Relaxed structures from a DFT study of vanadium (V, which isn't a vacancy) on Al's site in Y3Al5O12 (Ia-3d)

They can include metastable forms and reference structures, such as a clean host or a free molecule. Learned potentials proposed many of the starting structures, and made any amorphous part.

A periodic cell (Al19O48VY12, charge +2), relaxed in r2SCAN:
80
Lattice="6.0052 6.0052 -6.0052 6.0052 6.0052 6.0052 6.0052 -6.0052 -6.0052" pbc="T T T"
O 11.627 0.561 -10.257
Al 10.486 -0.022 -8.977
O 13.221 2.384 -8.645
O 9.382 1.219 -8.407
Al 12.01 2.991 -7.503
O 8.382 3.381 -7.23
O 7.79 -0.361 -6.615
O 6.569 -4.248 -6.389
O 11.405 1.782 -6.369
O 12.621 4.213 -6.378
Al 8.998 -1.496 -6.009
Al 6.007 0 -6.007
Y 9.011 1.5 -6.011
Al 9.041 4.481 -6.028
Y 14.941 4.48 -6.011
O 6.602 1.791 -5.644
O 10.22 -0.372 -5.398
O 7.763 5.622 -5.444
O 13.802 6.37 -5.411
O 8.391 -2.638 -4.798
O 14.405 2.626 -4.795
O 9.612 3.377 -4.789
Y 6.011 -2.93 -4.479
Al 6.029 2.971 -4.483
Y 12.006 3.003 -4.508
O 6.379 -0.609 -4.216
O 12.376 0.596 -4.216
O 11.65 5.398 -4.225
O 8.632 1.214 -3.614
O 15.391 4.782 -3.632
O 9.374 7.214 -3.622
O 4.789 2.4 -3.378
O 7.229 3.631 -3.381
O 13.224 8.398 -3.381
Y 10.484 -0.003 -3.076
Al 3.005 -3.002 -3.005
Y 4.508 0.005 -3.004
Al 7.503 0.003 -2.992
Al 3.004 3.002 -3.005
Al 9.009 3.004 -3.004
Al 10.517 6.003 -3.016
Y 13.511 6 -3.005
Y 7.532 6.01 -2.931
O 4.794 -2.393 -2.628
O 10.789 2.376 -2.628
O 13.229 3.606 -2.632
O 8.644 -1.209 -2.386
O 2.627 1.222 -2.378
O 9.385 4.794 -2.394
O 6.368 0.609 -1.784
O 5.642 5.41 -1.793
O 11.64 6.615 -1.792
Y 6.012 3.002 -1.5
Al 11.991 3.034 -1.526
Y 12.01 8.938 -1.528
O 8.407 2.631 -1.219
O 3.614 3.379 -1.215
O 9.628 8.643 -1.21
O 4.215 -0.363 -0.597
O 10.252 0.383 -0.566
O 7.798 6.376 -0.612
O 11.417 4.214 -0.365
Al 6.007 0 -0.002
Y 3.074 1.528 0.001
Al 8.977 1.525 0.02
Y 9.009 4.507 0.006
Al 6.006 6.005 -0.001
Al 9.021 7.5 0.001
O 5.397 1.791 0.37
O 6.615 4.223 0.359
O 11.449 10.254 0.382
O 10.23 6.367 0.607
O 9.638 2.625 1.222
Al 6.01 3.015 1.492
O 8.636 4.787 2.399
O 4.799 3.62 2.636
Al 3.005 3.003 3.001
Al 7.531 6.026 2.969
O 6.389 5.441 4.244
V 6.005 6.004 6.004

A periodic cell (Al19O48VY12, atomic moments summing to 1.9 μB), relaxed in r2SCAN with forces of up to 0.18 eV/Å left:
80
Lattice="6.0052 6.0052 -6.0052 6.0052 6.0052 6.0052 6.0052 -6.0052 -6.0052" pbc="T T T"
O 11.634 0.665 -10.154
Al 10.505 -0.001 -8.973
O 13.228 2.404 -8.643
O 9.366 1.214 -8.392
Al 12.011 3 -7.511
O 8.412 3.376 -7.217
O 7.79 -0.377 -6.614
O 6.685 -4.121 -6.382
O 11.408 1.784 -6.383
O 12.611 4.215 -6.375
Al 9.009 -1.5 -6.007
Y 9.001 1.497 -6.01
Al 9.047 4.493 -6.006
Y 14.998 4.501 -6.007
O 6.627 1.77 -5.636
O 10.222 -0.365 -5.402
O 13.786 6.372 -5.388
O 7.87 5.628 -5.348
O 8.416 -2.627 -4.787
O 14.411 2.635 -4.791
O 9.63 3.355 -4.792
Y 6.013 -2.977 -4.51
Al 6.003 2.964 -4.495
Y 12.011 2.999 -4.505
O 6.375 -0.602 -4.216
O 12.381 0.618 -4.233
O 11.631 5.402 -4.223
O 8.643 1.213 -3.606
O 15.391 4.795 -3.601
O 9.377 7.224 -3.605
O 4.792 2.378 -3.354
O 7.217 3.597 -3.38
O 13.229 8.403 -3.373
Al 3.004 -3.003 -3.005
Y 4.506 0.001 -2.999
Al 7.511 -0.002 -3.002
Y 10.513 -0.001 -3.02
Al 3.005 3.004 -3.004
Al 9.009 3.002 -3.004
Y 7.51 6.006 -2.986
Al 10.505 6.006 -3.007
Y 13.507 6.004 -3.011
O 13.228 3.628 -2.653
O 4.791 -2.4 -2.636
O 10.801 2.406 -2.629
O 8.641 -1.218 -2.405
O 2.628 1.213 -2.407
O 9.375 4.79 -2.403
O 6.385 0.603 -1.785
O 5.64 5.388 -1.774
O 11.64 6.607 -1.793
Y 6.007 3.008 -1.499
Al 12.015 3.042 -1.515
Y 12.008 8.983 -1.504
O 8.388 2.648 -1.216
O 3.607 3.374 -1.216
O 9.602 8.637 -1.224
O 10.149 0.375 -0.661
O 4.232 -0.369 -0.622
O 7.798 6.374 -0.605
O 11.389 4.235 -0.374
V 0.003 0.001 -0.003
Al 6.005 0.001 -0.001
Y 3.022 1.505 0
Al 8.972 1.509 -0.003
Y 9.015 4.509 -0.001
Al 6.008 6.005 -0.001
Al 12.011 6.005 -0.002
Al 9.01 7.511 -0.002
O 5.407 1.792 0.367
O 6.61 4.221 0.377
O 11.335 10.128 0.371
O 10.226 6.386 0.604
O 9.607 2.627 1.208
Al 6.007 3.004 1.505
O 8.654 4.789 2.38
O 4.788 3.603 2.634
Al 3.003 3.002 3
Al 7.519 6.006 2.965
O 6.388 5.34 4.144

A periodic cell (Al19O48VY12, charge -2, atomic moments summing to 2 μB), relaxed in r2SCAN with forces of up to 0.16 eV/Å left:
80
Lattice="6.0052 6.0052 -6.0052 6.0052 6.0052 6.0052 6.0052 -6.0052 -6.0052" pbc="T T T"
O 11.621 0.722 -10.076
Al 10.497 0.009 -8.955
Al 9.003 3.006 -9.001
O 13.23 2.401 -8.646
O 9.353 1.219 -8.376
Al 12.017 3.002 -7.52
O 8.447 3.384 -7.216
O 7.784 -0.395 -6.607
O 6.73 -4.069 -6.397
O 11.413 1.778 -6.406
O 12.599 4.215 -6.384
Y 15.093 4.518 -6.069
Al 9.008 -1.511 -6.003
Al 12.006 -0.001 -6.001
Y 8.998 1.493 -5.993
Al 9.064 4.492 -5.998
Al 12.019 5.998 -6.006
O 6.64 1.76 -5.626
O 10.224 -0.378 -5.42
O 13.771 6.382 -5.371
O 7.942 5.617 -5.285
O 8.406 -2.634 -4.789
O 14.427 2.633 -4.79
O 9.642 3.35 -4.786
Y 6.005 -3.027 -4.522
Al 6.009 2.93 -4.473
Y 12.021 2.989 -4.51
O 12.396 0.634 -4.25
O 6.368 -0.593 -4.221
O 11.614 5.408 -4.228
O 8.638 1.219 -3.593
O 15.392 4.797 -3.569
O 9.375 7.224 -3.609
O 7.221 3.581 -3.367
O 13.23 8.418 -3.376
O 4.801 2.354 -3.324
Y 4.517 -0.004 -2.995
Al 7.512 -0.001 -3.011
Al 9.017 2.996 -2.999
Al 15.017 3.011 -3.011
Y 7.496 6.005 -3.029
Al 10.498 6.01 -3.004
Y 13.504 6.017 -3.014
Y 10.528 -0.058 -2.931
O 13.23 3.638 -2.658
O 4.794 -2.402 -2.642
O 10.802 2.438 -2.62
O 8.592 -1.247 -2.433
O 2.641 1.217 -2.427
O 9.371 4.792 -2.401
O 6.396 0.602 -1.783
O 5.64 5.37 -1.768
O 11.633 6.592 -1.791
Y 6.002 3.014 -1.49
Al 12.02 3.058 -1.515
Y 11.953 9.084 -1.49
O 9.58 8.591 -1.25
O 8.359 2.679 -1.207
O 3.604 3.367 -1.215
O 10.077 0.454 -0.712
O 4.242 -0.366 -0.638
O 7.793 6.367 -0.598
O 11.377 4.24 -0.367
Y 2.98 1.488 -0.003
Al 8.936 1.531 0.002
Y 9.021 4.517 -0.006
Al 12.011 6.013 -0.008
Al 9.003 7.512 -0.004
O 5.413 1.787 0.358
O 6.611 4.222 0.388
O 11.3 10.075 0.455
O 10.229 6.396 0.602
O 9.586 2.638 1.214
Al 6.005 2.996 1.504
O 8.689 4.798 2.351
O 4.759 3.574 2.583
Al 7.542 6.009 2.927
Al 2.998 2.997 2.993
O 6.466 5.296 4.069
V 5.998 5.995 5.993

A periodic cell (Al19O48VY12, charge -1, atomic moments summing to 2.7 μB), relaxed in r2SCAN with forces of up to 0.18 eV/Å left:
80
Lattice="6.0052 6.0052 -6.0052 6.0052 6.0052 6.0052 6.0052 -6.0052 -6.0052" pbc="T T T"
O 11.626 0.727 -10.069
Al 10.498 0.011 -8.952
O 13.238 2.416 -8.64
O 9.345 1.214 -8.37
Al 12.016 3.004 -7.519
O 8.428 3.381 -7.213
O 7.788 -0.39 -6.609
O 6.735 -4.063 -6.395
O 11.411 1.782 -6.398
O 12.609 4.214 -6.375
Al 9.01 -1.511 -6.003
Al 6.006 0 -6.007
Y 8.999 1.494 -6.003
Al 9.067 4.492 -5.996
Y 15.03 4.515 -6.012
O 6.644 1.764 -5.638
O 10.221 -0.367 -5.411
O 13.775 6.375 -5.369
O 7.948 5.617 -5.28
O 8.423 -2.631 -4.781
O 14.415 2.638 -4.789
O 9.649 3.338 -4.793
Y 6.011 -3.018 -4.518
Al 5.996 2.945 -4.493
Y 12.015 2.996 -4.51
O 6.374 -0.595 -4.216
O 12.381 0.638 -4.243
O 11.62 5.404 -4.226
O 8.643 1.218 -3.605
O 15.393 4.799 -3.586
O 9.381 7.233 -3.592
O 7.213 3.584 -3.383
O 13.23 8.408 -3.37
O 4.793 2.363 -3.34
Al 3.004 -3.002 -3.004
Y 4.51 -0.003 -2.995
Al 7.518 -0.003 -3.006
Y 10.518 -0.004 -2.988
Al 3.004 3.003 -3.004
Al 9.01 3.003 -3.004
Y 7.504 6.008 -3.02
Al 10.499 6.009 -3.003
Y 13.503 6.009 -3.013
O 13.226 3.643 -2.667
O 4.789 -2.403 -2.64
O 10.805 2.42 -2.625
O 8.637 -1.227 -2.418
O 2.625 1.208 -2.422
O 9.375 4.787 -2.403
O 6.397 0.601 -1.784
O 5.639 5.369 -1.766
O 11.643 6.602 -1.792
Y 6.004 3.011 -1.495
Al 12.022 3.06 -1.515
Y 12.008 9.023 -1.496
O 8.369 2.666 -1.216
O 3.604 3.369 -1.219
O 9.595 8.638 -1.228
O 10.07 0.388 -0.729
O 4.244 -0.37 -0.64
O 7.797 6.374 -0.598
O 11.374 4.242 -0.37
V 0.002 0 -0.002
Al 6.006 0 -0.001
Y 2.989 1.49 0.003
Al 8.952 1.514 -0.012
Y 9.019 4.511 -0.007
Al 6.007 6.005 -0.002
Al 9.008 7.518 -0.005
O 5.41 1.792 0.365
O 6.608 4.224 0.39
O 11.284 10.068 0.386
O 10.23 6.397 0.601
O 9.591 2.624 1.205
Al 6.003 3.002 1.51
O 8.673 4.791 2.361
O 4.78 3.59 2.63
Al 7.521 5.995 2.944
Al 3.004 3.003 3.001
O 6.394 5.278 4.061

A periodic cell (Al19O48VY12, charge +1, atomic moments summing to 1 μB), relaxed in r2SCAN with forces of up to 0.16 eV/Å left:
80
Lattice="6.0052 6.0052 -6.0052 6.0052 6.0052 6.0052 6.0052 -6.0052 -6.0052" pbc="T T T"
O 11.628 0.597 -10.213
Al 10.491 -0.014 -8.98
O 13.226 2.393 -8.641
O 9.374 1.216 -8.402
Al 12.011 2.996 -7.506
O 8.394 3.376 -7.228
O 7.79 -0.369 -6.614
O 6.603 -4.203 -6.389
O 11.405 1.783 -6.377
O 12.62 4.215 -6.378
Al 9.003 -1.499 -6.007
Al 6.007 0 -6.007
Y 9.008 1.499 -6.011
Al 9.039 4.485 -6.022
Y 14.974 4.491 -6.013
O 6.612 1.784 -5.64
O 10.222 -0.371 -5.399
O 7.804 5.622 -5.413
O 13.796 6.372 -5.402
O 8.401 -2.633 -4.792
O 14.409 2.63 -4.794
O 9.617 3.369 -4.792
Y 6.014 -2.961 -4.492
Al 6.021 2.973 -4.487
Y 12.007 3 -4.511
O 6.379 -0.607 -4.217
O 12.379 0.604 -4.223
O 11.642 5.399 -4.224
O 8.637 1.214 -3.61
O 15.387 4.784 -3.619
O 9.377 7.219 -3.614
O 4.791 2.394 -3.369
O 7.227 3.618 -3.377
O 13.225 8.402 -3.377
Al 3.004 -3.002 -3.004
Y 4.511 0.005 -3.002
Al 7.506 0.001 -2.998
Y 10.498 -0.006 -3.046
Al 3.004 3.003 -3.005
Al 9.009 3.003 -3.004
Y 7.519 6.012 -2.963
Al 10.513 6.005 -3.011
Y 13.51 6.001 -3.007
O 4.793 -2.396 -2.631
O 10.791 2.388 -2.632
O 13.227 3.611 -2.64
O 8.642 -1.213 -2.394
O 2.631 1.221 -2.39
O 9.382 4.793 -2.399
O 6.377 0.607 -1.785
O 5.639 5.401 -1.786
O 11.64 6.612 -1.792
Y 6.011 3.004 -1.5
Al 11.998 3.032 -1.522
Y 12.005 8.967 -1.515
O 8.401 2.638 -1.217
O 3.61 3.376 -1.215
O 9.618 8.639 -1.216
O 4.222 -0.366 -0.606
O 10.214 0.385 -0.596
O 7.797 6.376 -0.61
O 11.407 4.221 -0.369
V 0.001 0 -0.001
Al 6.007 0 -0.002
Y 3.044 1.515 0.004
Al 8.98 1.521 0.013
Y 9.011 4.507 0.003
Al 6.006 6.006 -0.002
Al 9.015 7.504 -0.001
O 5.399 1.79 0.369
O 6.613 4.223 0.368
O 11.415 10.209 0.38
O 10.228 6.375 0.605
O 9.625 2.63 1.219
Al 6.007 3.009 1.497
O 8.644 4.79 2.394
O 4.793 3.612 2.633
Al 3.004 3.003 3.001
Al 7.526 6.02 2.972
O 6.39 5.409 4.204

A periodic cell (Al19O48VY12, charge +2), relaxed in r2SCAN with forces of up to 0.11 eV/Å left:
80
Lattice="6.0052 6.0052 -6.0052 6.0052 6.0052 6.0052 6.0052 -6.0052 -6.0052" pbc="T T T"
O 11.644 0.624 -10.211
Al 10.511 0 -9.009
Al 9.012 2.992 -8.989
O 13.256 2.397 -8.64
O 9.375 1.201 -8.386
Al 12.019 3.004 -7.509
O 8.406 3.385 -7.213
O 7.763 -0.37 -6.611
O 6.607 -4.208 -6.389
O 11.424 1.762 -6.401
O 12.585 4.226 -6.349
Al 6.003 -5.985 -5.996
Al 9 -1.5 -6.004
Y 9.011 1.503 -6.017
Al 9.016 4.512 -5.994
Y 15.015 4.502 -5.995
Al 6.017 -0.031 -5.917
O 6.579 1.779 -5.664
O 10.22 -0.37 -5.411
O 7.814 5.665 -5.37
O 13.769 6.375 -5.401
O 8.436 -2.661 -4.782
O 14.412 2.62 -4.8
O 9.628 3.374 -4.784
Y 6.004 -3.014 -4.504
Y 12.042 2.9 -4.523
Al 6.014 3.001 -4.503
O 6.382 -0.632 -4.196
O 12.386 0.593 -4.228
O 11.582 5.433 -4.215
O 8.633 1.194 -3.637
O 15.381 4.803 -3.627
O 9.438 7.211 -3.577
O 4.794 2.408 -3.374
O 7.25 3.608 -3.373
O 13.205 8.371 -3.344
Al 8.997 -2.914 -2.973
Y 4.503 0 -3.002
Al 7.508 0.001 -3.003
Y 10.511 0 -3.004
Al 8.997 2.916 -3.034
Al 15.017 3.012 -3.023
Y 7.439 6.005 -3.003
V 10.511 6.002 -3.005
Y 13.578 6.005 -3.004
O 13.204 3.64 -2.664
O 4.794 -2.407 -2.633
O 10.794 2.393 -2.647
O 8.634 -1.192 -2.37
O 2.627 1.225 -2.41
O 9.437 4.796 -2.432
O 6.382 0.634 -1.811
O 5.639 5.381 -1.801
O 11.58 6.577 -1.796
Y 6.005 3.014 -1.501
Al 12.003 3.016 -1.511
Y 12.043 9.109 -1.486
O 8.435 2.66 -1.224
O 3.59 3.397 -1.241
O 9.628 8.636 -1.224
O 4.22 -0.357 -0.61
O 10.22 0.37 -0.596
O 7.815 6.345 -0.638
O 11.391 4.225 -0.371
Al 6.017 0.03 -0.089
Y 2.972 1.518 -0.102
Al 9.001 1.5 -0.003
Al 6.002 5.986 -0.011
Al 9.015 7.498 -0.014
Y 8.976 4.487 0.1
O 5.385 1.78 0.37
O 6.607 4.209 0.383
O 11.424 10.248 0.393
O 10.226 6.362 0.609
O 9.596 2.609 1.24
Al 5.998 2.99 1.509
O 8.633 4.78 2.409
O 4.788 3.611 2.645
Al 7.506 6.005 3.002
O 6.38 5.412 4.226

A periodic cell (Al19O48VY12, atomic moments summing to 1.8 μB), relaxed in r2SCAN with forces of up to 0.26 eV/Å left:
80
Lattice="6.0052 6.0052 -6.0052 6.0052 6.0052 6.0052 6.0052 -6.0052 -6.0052" pbc="T T T"
O 11.634 0.601 -10.229
Al 10.51 0 -9.009
O 13.205 2.41 -8.647
O 9.387 1.221 -8.407
Al 11.998 3.003 -7.512
O 8.41 3.37 -7.221
O 7.813 -0.363 -6.599
O 6.605 -4.217 -6.375
O 11.4 1.792 -6.372
O 12.631 4.21 -6.397
Al 9.021 -1.496 -6.005
Al 6.03 0.005 -5.981
Al 12.01 0.003 -6.003
Y 9.01 1.505 -6.002
Al 9.008 4.505 -6.005
Y 15.019 4.499 -6.011
O 6.625 1.795 -5.615
O 10.232 -0.364 -5.395
O 7.785 5.627 -5.408
O 13.819 6.368 -5.413
O 8.389 -2.61 -4.798
O 14.415 2.635 -4.792
O 9.607 3.384 -4.777
Y 6.002 -2.999 -4.514
Al 5.992 3.002 -4.5
Y 12.025 2.998 -4.505
O 11.749 5.345 -4.263
O 6.372 -0.605 -4.212
O 12.381 0.606 -4.215
O 9.27 7.266 -3.665
O 8.642 1.209 -3.61
O 15.391 4.785 -3.605
O 4.783 2.391 -3.367
O 7.2 3.595 -3.365
O 13.234 8.409 -3.382
Al 8.984 -2.978 -3.009
Y 4.497 0 -3.004
Al 7.507 0 -3.004
Y 10.513 0 -3.003
Al 3.004 2.999 -3
Al 8.984 2.978 -2.998
Y 7.479 6.005 -3.004
V 10.509 6.005 -3.003
Y 13.543 6.005 -3.002
O 4.784 -2.392 -2.64
O 10.791 2.407 -2.634
O 13.234 3.601 -2.625
O 8.641 -1.209 -2.398
O 2.633 1.213 -2.397
O 9.269 4.745 -2.342
O 6.372 0.605 -1.795
O 5.629 5.404 -1.783
O 11.748 6.666 -1.744
Y 6.002 2.999 -1.497
Al 12.011 3.004 -1.503
Y 12.024 9.013 -1.5
O 8.388 2.611 -1.209
O 3.614 3.369 -1.211
O 9.607 8.626 -1.231
O 4.224 -0.37 -0.597
O 10.231 0.364 -0.612
O 7.784 6.383 -0.599
O 11.411 4.233 -0.383
Al 6.03 -0.005 -0.026
Y 2.989 1.503 -0.005
Al 9.022 1.497 -0.002
Y 8.997 4.502 0.004
Al 9.008 7.506 -0.002
O 5.406 1.772 0.38
O 6.605 4.217 0.367
O 11.4 10.218 0.366
O 10.229 6.375 0.595
O 9.62 2.636 1.209
Al 6.006 3.001 1.501
O 8.638 4.793 2.396
O 4.785 3.598 2.632
Al 9.009 3.006 2.998
Al 7.508 6.005 3.002
O 6.376 5.399 4.213
Al 6.005 6.002 6.001

A periodic cell (Al19O48VY12, charge -2, atomic moments summing to 1.9 μB), relaxed in r2SCAN with forces of up to 0.13 eV/Å left:
80
Lattice="6.0052 6.0052 -6.0052 6.0052 6.0052 6.0052 6.0052 -6.0052 -6.0052" pbc="T T T"
O 11.619 0.591 -10.239
Al 10.508 0 -9.009
O 13.198 2.428 -8.63
O 9.396 1.23 -8.415
Al 11.988 3.005 -7.51
O 8.421 3.376 -7.223
O 7.821 -0.377 -6.583
O 6.596 -4.221 -6.381
O 11.395 1.799 -6.372
O 12.642 4.212 -6.422
Al 9.031 -1.496 -6.004
Al 6.038 0.011 -5.99
Al 12.009 0.012 -5.999
Y 9.008 1.502 -6.007
Al 9.011 4.504 -6.001
Y 15.015 4.502 -6.005
O 6.636 1.793 -5.589
O 10.239 -0.367 -5.393
O 7.772 5.61 -5.432
O 13.827 6.381 -5.429
O 8.379 -2.581 -4.794
O 14.425 2.63 -4.789
O 9.6 3.391 -4.768
Y 6.007 -3.007 -4.511
Al 5.983 3 -4.501
Y 12.022 3.031 -4.501
O 11.801 5.317 -4.284
O 6.375 -0.596 -4.213
O 12.388 0.601 -4.214
O 9.217 7.287 -3.695
O 8.639 1.209 -3.604
O 15.401 4.776 -3.598
O 4.777 2.389 -3.371
O 7.194 3.577 -3.383
O 13.246 8.433 -3.399
Al 8.976 -2.986 -3.015
Y 4.495 0 -3.005
Al 7.508 0 -3.004
Y 10.519 0 -3.004
Al 3.005 2.996 -2.992
Al 8.976 2.986 -2.992
Y 7.502 6.005 -3.003
V 10.508 6.004 -3.003
Y 13.516 6.005 -3.002
O 4.777 -2.39 -2.637
O 10.782 2.41 -2.618
O 13.246 3.577 -2.608
O 8.639 -1.209 -2.403
O 2.632 1.211 -2.402
O 9.216 4.723 -2.312
O 6.375 0.596 -1.794
O 5.614 5.414 -1.773
O 11.8 6.694 -1.723
Y 6.008 3.008 -1.5
Al 12.007 3.009 -1.5
Y 12.023 8.98 -1.504
O 8.379 2.58 -1.213
O 3.617 3.371 -1.205
O 9.6 8.62 -1.24
O 4.232 -0.383 -0.594
O 10.238 0.366 -0.614
O 7.772 6.401 -0.574
O 11.418 4.242 -0.388
Al 6.038 -0.011 -0.017
Y 2.988 1.501 0.031
Al 9.032 1.496 -0.003
Y 8.995 4.504 -0.032
Al 9.012 7.507 -0.006
Al 12.009 11.998 -0.008
O 5.414 1.764 0.385
O 6.596 4.22 0.374
O 11.395 10.211 0.366
O 10.238 6.389 0.592
O 9.622 2.633 1.204
Al 6.002 2.996 1.499
O 8.637 4.793 2.4
O 4.777 3.595 2.617
Al 9.011 3.009 2.99
Al 7.51 6.005 3.002
O 6.382 5.404 4.212

A periodic cell (Al19O48VY12, charge -2, atomic moments summing to 3.3 μB), relaxed in r2SCAN with forces of up to 0.21 eV/Å left:
80
Lattice="6.0052 6.0052 -6.0052 6.0052 6.0052 6.0052 6.0052 -6.0052 -6.0052" pbc="T T T"
O 11.629 0.599 -10.234
Al 10.514 0 -9.008
O 13.185 2.42 -8.645
O 9.399 1.229 -8.424
Al 11.988 3.007 -7.516
O 8.427 3.376 -7.221
O 7.832 -0.376 -6.581
O 6.608 -4.211 -6.37
O 11.4 1.794 -6.387
O 12.636 4.208 -6.43
Y 15.04 4.506 -6.054
Al 9.032 -1.505 -6.008
Al 6.044 0.023 -6.004
Al 12.008 0.006 -5.995
Y 9.031 1.501 -5.96
Al 9.005 4.506 -6.002
Al 12.052 5.982 -6.011
O 6.629 1.796 -5.583
O 10.249 -0.396 -5.403
O 7.771 5.615 -5.425
O 13.839 6.381 -5.432
O 8.365 -2.589 -4.807
O 14.433 2.629 -4.792
O 9.592 3.417 -4.753
Y 6.011 -3.004 -4.509
Al 5.984 2.998 -4.496
Y 12.006 3.006 -4.495
O 11.834 5.319 -4.279
O 6.36 -0.598 -4.219
O 12.413 0.597 -4.223
O 9.183 7.277 -3.708
O 8.606 1.224 -3.587
O 15.404 4.777 -3.588
O 4.78 2.382 -3.362
O 7.18 3.586 -3.366
O 13.254 8.432 -3.405
Al 8.972 -2.995 -3.027
Y 4.499 0 -3.003
Al 7.492 0 -3.005
Y 10.512 -0.002 -3.002
Al 3.005 2.998 -3.002
Al 8.971 2.993 -2.979
Y 7.498 6.008 -3.001
V 10.5 5.996 -3.009
Y 13.516 6.007 -3.003
O 4.779 -2.381 -2.645
O 10.774 2.436 -2.597
O 13.253 3.579 -2.603
O 8.605 -1.224 -2.421
O 2.643 1.21 -2.397
O 9.178 4.732 -2.296
O 6.361 0.598 -1.789
O 5.623 5.405 -1.776
O 11.825 6.689 -1.731
Y 6.01 3.003 -1.497
Al 12.014 3.014 -1.496
Y 12.002 9.003 -1.514
O 9.589 8.596 -1.252
O 8.364 2.588 -1.2
O 3.626 3.352 -1.203
O 4.226 -0.374 -0.59
O 10.252 0.398 -0.603
O 7.768 6.397 -0.581
O 11.418 4.241 -0.376
Y 2.985 1.497 0.04
Al 9.034 1.506 0.001
Y 8.989 4.509 -0.041
Al 9.005 7.504 -0.006
O 5.414 1.763 0.373
O 6.607 4.212 0.364
O 11.402 10.216 0.381
O 10.23 6.38 0.59
O 9.633 2.654 1.201
Al 6.008 2.99 1.494
O 8.648 4.796 2.395
O 4.769 3.569 2.594
Al 9.009 3.008 3
Al 7.517 6.006 3.002
O 6.409 5.409 4.222
Al 6.005 5.999 5.995

A periodic cell (Al19O48VY12, charge -1, atomic moments summing to 2.6 μB), relaxed in r2SCAN with forces of up to 0.15 eV/Å left:
80
Lattice="6.0052 6.0052 -6.0052 6.0052 6.0052 6.0052 6.0052 -6.0052 -6.0052" pbc="T T T"
O 11.626 0.594 -10.237
Al 10.509 0 -9.009
O 13.191 2.425 -8.639
O 9.395 1.229 -8.414
Al 11.988 3.006 -7.51
O 8.416 3.369 -7.223
O 7.826 -0.371 -6.584
O 6.598 -4.219 -6.375
O 11.39 1.803 -6.365
O 12.643 4.21 -6.417
Al 9.031 -1.498 -6.003
Al 6.039 0.012 -5.99
Al 12.009 0.012 -5.999
Y 9.005 1.505 -6.005
Al 9.01 4.501 -6.001
Y 15.013 4.499 -6.008
O 6.637 1.794 -5.595
O 10.236 -0.362 -5.39
O 7.773 5.612 -5.428
O 13.832 6.375 -5.428
O 8.377 -2.59 -4.798
O 14.421 2.636 -4.789
O 9.603 3.384 -4.77
Y 6.008 -3.003 -4.514
Al 5.982 2.999 -4.502
Y 12.025 3.032 -4.498
O 11.816 5.312 -4.279
O 6.369 -0.602 -4.21
O 12.379 0.607 -4.21
O 9.202 7.28 -3.697
O 8.644 1.207 -3.607
O 15.399 4.776 -3.599
O 4.779 2.386 -3.365
O 7.187 3.58 -3.374
O 13.246 8.43 -3.397
Al 8.975 -2.987 -3.015
Y 4.497 0 -3.004
Al 7.507 0 -3.004
Y 10.514 0 -3.003
Al 3.005 2.996 -2.991
Al 8.975 2.987 -2.992
Y 7.498 6.005 -3.003
V 10.509 6.004 -3.003
Y 13.522 6.005 -3.003
O 4.779 -2.387 -2.642
O 10.785 2.412 -2.625
O 13.247 3.581 -2.609
O 8.643 -1.207 -2.401
O 2.636 1.207 -2.397
O 9.201 4.73 -2.31
O 6.369 0.602 -1.797
O 5.62 5.411 -1.775
O 11.816 6.698 -1.728
Y 6.009 3.003 -1.496
Al 12.009 3.008 -1.499
Y 12.025 8.979 -1.506
O 8.377 2.59 -1.209
O 3.624 3.363 -1.201
O 9.602 8.626 -1.238
O 4.229 -0.379 -0.592
O 10.236 0.362 -0.617
O 7.773 6.399 -0.578
O 11.415 4.24 -0.383
Al 6.039 -0.012 -0.017
Y 2.988 1.497 0.029
Al 9.032 1.498 -0.004
Y 8.995 4.508 -0.031
Al 9.01 7.51 -0.006
Al 12.009 11.998 -0.008
O 5.41 1.766 0.38
O 6.598 4.219 0.367
O 11.39 10.208 0.359
O 10.234 6.385 0.59
O 9.629 2.642 1.199
Al 6.004 2.997 1.497
O 8.641 4.798 2.395
O 4.78 3.593 2.623
Al 9.01 3.01 2.989
Al 7.508 6.005 3.002
O 6.374 5.399 4.208
